Simulation summary

Mg substituting for Cu in AgCuS (Cmcm) (12.5% Mg) was studied in HSE, where its computed widest gap near the Fermi level equals 0.872 eV and its computed gap between filled and empty levels equals 0.000 eV. When undoped AgCuS (room-temperature orthorhombic (beta), Cmc21) is measured, the band gap is 1.25 eV (powder, 300 K, diffuse reflectance).
Within HSE, a Mo_Ti center in cubic NiTi₃ (No. 223) (1 out of 24) is found to have a density of states within about 0.4 eV of the Fermi level of 0.800 states/eV per atom.
Within r²SCAN, tetragonal InY₄Se₂S (No. 139) is found to have a density of states within about 0.4 eV of the Fermi level of 0.273 states/eV per atom, a shear modulus (Hill average) of 44.60 GPa, a Young's modulus (Hill average) of 111.3 GPa, an elastic constant C11 of 175.6 GPa, an elastic constant C12 of 22.99 GPa and an elastic constant C13 of 21.18 GPa.
Within r²SCAN, the (010) surface of ThTlTe2Br (P21/m) (8.9 Å film) is found to have an ionization potential of 5.51 eV.
monoclinic Mg₅SrSe₂S₄ (No. 5) was studied in PET-OMAD-S (machine-learned potential), where its shear modulus (Hill average) equals 41.76 GPa, its Young's modulus (Hill average) equals 103.2 GPa, its highest zone-centre vibration of the computed cell equals 325.2 cm⁻¹, its energy of mixing from SrMg5Se6 and SrMg5S6 in the C2/m structure equals 9.986 meV/atom, its Poisson's ratio (Hill average) equals 0.235 and its longitudinal speed of sound in a polycrystal equals 5.904 km/s.
Within r²SCAN, hexagonal Ni₂Ge (No. 194) is found to have a density of states within about 0.4 eV of the Fermi level of 0.546 states/eV per atom.
monoclinic Co₂V₁₃Ti (No. 8) (closely spaced dopants) was studied in r²SCAN, where its density of states within about 0.4 eV of the Fermi level equals 1.252 states/eV per atom.
tetragonal AuPdTi₄ (No. 123) was studied in GGA-PBEsol, where its density of states within about 0.4 eV of the Fermi level equals 0.766 states/eV per atom, its shear modulus (Hill average) equals 54.66 GPa, its Young's modulus (Hill average) equals 146.3 GPa, its elastic constant C11 equals 228.4 GPa, its elastic constant C12 equals 96.75 GPa and its elastic constant C13 equals 139.1 GPa.
The (100) surface of Mn2Fe5Al (I4/mmm) (5.8 Å film) was studied in GGA-PBEsol (remark: doubtful), where its net moment equals 1.22 μB per atom.
Within SCAN+rVV10, a neutral V_S center (site 3 of 5) in trigonal MoW₂S₅Te (No. 156) (36-atom supercell, elemental reference states) (remark: doubtful: it includes the strain energy of another functional's geometry) is found to have a defect formation energy of 3.70 eV.
Within HSE, the (001) monoclinic Cu₂Co surface (No. 10) (18.5 Å thick film) is found to have a net moment of 0.68 μB per atom.
Within GGA-PBEsol, trigonal RuSr₃Sb₂O₆ (No. 164) is found to have a density of states within about 0.4 eV of the Fermi level of 0.362 states/eV per atom.
A Te_Po center in cubic Rb₂PoBr₆ (No. 225) (1 out of 4) was studied in r²SCAN, where its substitution energy equals 0.68 eV.
Within HSE, the (010) orthorhombic CuSbSe surface (No. 62) (10.2 Å thick film) is found to have a computed band gap of 0.00 eV.
The (11-20) surface of ScIn2AlN4 (R3m) (4.7 Å film) was studied in r²SCAN, where its surface energy equals 2.34 J/m².
rhombohedral LaHCl₂ (No. 160) was studied in rev-vdW-DF2, where its computed smallest direct gap equals 4.192 eV.
Within DFT-LDA, a neutral Oᵢ center in trigonal Zn₃HgCd₂Se₆ (No. 156) (36-atom supercell, elemental reference states) (remark: doubtful: it includes the strain energy of another functional's geometry) is found to have a defect formation energy of -0.50 eV.
Within HISS, orthorhombic FeNa₂Se₂ (No. 72) (remark: not the ground state) is found to have a computed widest gap near the Fermi level of 2.355 eV, a computed gap between filled and empty levels of 2.355 eV and a largest spin moment on one atom of 3.577 μB.
A neutral V_Mg center (site 1 of 3) in trigonal Pt₃ZrMg₂ (No. 164) (36-atom supercell, elemental reference states) was studied in PET-OMAD-S (machine-learned potential), where its defect formation energy equals 2.70 eV.
Within GGA-PBEsol, the (100) monoclinic Sn₂GeSi₂ surface (No. 12) (10.4 Å layer with hydrogen surface passivation) is found to have an ionization potential of 4.07 eV.
A neutral Pdᵢ center in orthorhombic PdRb₂F₃Cl (No. 38) (supercell of 28 atoms) was studied in HSE, where its computed gap between filled and empty levels equals 1.832 eV.
monoclinic CrCaF₅ (No. 15) was studied in HSE, where its computed widest gap near the Fermi level equals 4.668 eV, its computed gap between filled and empty levels equals 4.668 eV and its largest spin moment on one atom equals 2.550 μB.
A thin (110)-oriented layer of Cu₃Ag (thickness ≈ 8 Å, indexed as {100} in the underlying cubic cell) was studied in SOGGA (remark: doubtful), where its work function equals 4.45 eV.
Within PET-OMat-S (machine-learned potential), a neutral V-on-Fe antisite (site 2 of 6) in VFe14Ir (Cmmm) (32-atom cell, from the pure elements) is found to have a defect formation energy of -0.45 eV.